HSE06 hybrid DFT run on indium gallium telluride InGaTe2 (R-3m) finished: formation energy from the elements = -0.29 eV per atom
optB88-vdW run on Hg4TeSe3 (P-43m) finished: formation energy from the elements = -0.22 eV per atom
DFT-LDA run on indium (I4/mmm), -2% uniaxial deformation along [001] finished: theoretical energy gap = 0.00 eV [observed: unstrained In (I4/mmm): band gap = 0 eV (a metal, no gap)]
DFT (PBEsol) run on potassium rubidium silver antimonide KRb3Ag2Sb2 (Pm) finished: formation energy from the elements = -0.36 eV per atom
DFT-LDA run on Zr-Al-Sn compound Zr4AlSn (I422) (remark: doubtful: it includes the strain energy of another functional's geometry) finished: formation energy from the elements = -0.41 eV per atom
HSE06 hybrid DFT run on strontium lutetium silver fluoride Sr2LuAgF8 (I4/mmm) finished: theoretical energy gap = 5.32 eV
HSE06 hybrid DFT run on D03 Fe3Ge, +1.2% uniaxial deformation along [111] finished: theoretical energy gap = 0.00 eV
MACE-MPA-0+D3(BJ) (machine-learned potential) run on Cs2NaRhI4Br2 (C2/m) finished: formation energy from the elements = -1.35 eV per atom
DFT (PBEsol) run on Al2CF2 (P-3m1) (remark: doubtful: two programs disagree under PBEsol) finished: static ε_r = 23.9
HISS run on silver zinc indium oxide AgZn2InO4 (I-42m) finished: theoretical energy gap = 2.05 eV
DD-RSH-CAM run on magnesium nitride chloride (P63/mmc) finished: theoretical energy gap = 4.33 eV
DFT (PBEsol) run on Hf2CAs (R3m) finished: bulk elastic modulus = 178 GPa
AM05 run on V-Mo compound V4Mo (R-3m), under 8 GPa pressure finished: volume per atom = 13.0 Å^3/atom
SevenNet-0 (machine-learned potential) run on scandium nickel gallium germanide Sc3NiGa3Ge2 (P-62m) finished: volume per atom = 16.9 Å^3/atom
r2SCAN meta-GGA run on Mg-Cu-Al-Zn compound Mg8Cu2AlZn (P422), -1% uniaxial deformation along [001] finished: density of electronic states g(E) within roughly 0.4 eV on either side of the Fermi level = 0.344 states/eV per atom, strain energy E_s = 0.716 meV per atom, longitudinal stress in uniaxial tension (+) or compression (−) = -0.931 GPa
r²SCAN+D3(BJ) run on P2Se (P21/m), +0.75% (001) biaxial strain finished: strain energy E_s = 0.995 meV per atom, mean in-plane normal stress in the tension-positive convention = 0.984 GPa
MACE-MPA-0+D3(BJ) (machine-learned potential) run on Al4SeS3 (Cm) finished: frequency of the lowest Γ-point optical mode (negative values denote imaginary frequencies) = 71.91 cm⁻¹
DD-RSH-CAM run on InAl3P3Sb (Pmm2) finished: theoretical min. direct gap = 1.597 eV
rev-vdW-DF2 run on CuGa3As2Se2 (P-4m2) finished: formation energy from the elements = -0.38 eV per atom
r²SCAN+D4 run on Ag4C2SO5 (Pm) finished: formation energy from the elements = -0.73 eV per atom
DFT (PBEsol) run on potassium barium tin iodide K2BaSnI6 (R3), +0.8% uniaxial deformation along [11-20] (remark: without LO-TO splitting) finished: ω_max(Γ) = 108 cm⁻¹
optPBE-vdW run on Cu2SnTe3 (Imm2) finished: volume per atom = 30.1 Å^3/atom
r²SCAN+D3(BJ)-ATM run on cesium silver cadmium selenide CsAgCdSe2 (Cmme) finished: theoretical energy gap = 2.10 eV
GLLB-SC run on Hf3SSe5 (P3m1) finished: hole effective mass (harmonic mean over directions) = 0.312 mₑ
DFT (PBEsol) run on NiAs-type scandium monotelluride finished: volume per atom = 24.5 Å^3/atom
DFT (PBEsol) run on Sr2NiCu (R3m) finished: intrinsic resistivity at 300 K = 12.1 uOhm cm
MACE-MPA-0 (machine-learned potential) run on Zn5Ag (P4/mmm) finished: frequency of the lowest Γ-point optical mode (negative values denote imaginary frequencies) = 39.63 cm⁻¹
PET-MAD-S 1.6 (machine-learned potential) run on Ba-Au-In compound BaAuIn (P-6m2) finished: elastic stiffness constant C44 = 19.75 GPa, Poisson's ratio (Voigt–Reuss–Hill average) = 0.338, isotropic aggregate V_P = 2.781 km s⁻¹, isotropic aggregate V_S = 1.375 km s⁻¹, Debye temperature from elastic wave velocities = 145.6 K
RS-DDH run on Cu3Sc3SiSe8 (P-4) finished: theoretical min. direct gap = 2.490 eV
r2SCAN meta-GGA run on potassium bismuth titanium oxide KBiTi2O6 (P4mm) finished: formation energy from the elements = -2.66 eV per atom
WC run on potassium barium arsenide KBaAs (F-43m) finished: frequency of the lowest Γ-point optical mode (negative values denote imaginary frequencies) = 106.2 cm⁻¹
r2SCAN meta-GGA run on Mg2La2Sb2N (I4/mmm) finished: density of electronic states g(E) within roughly 0.2 eV on either side of the Fermi level = 0.331 states/eV per atom